As measured, KAuO2 (Pmmm) has a volume of 15.75 Å³/atom (diffraction).
Q: What does GGA-PBE give for KAuO₂ (space group Cmcm)?
A: The cell volume per atom is 21 Å^3/atom.

Task: estimate the r2SCAN+rVV10 result for ZnBeTe2 (space group P-4m2).
Answer: cell volume per atom 25 Å^3/atom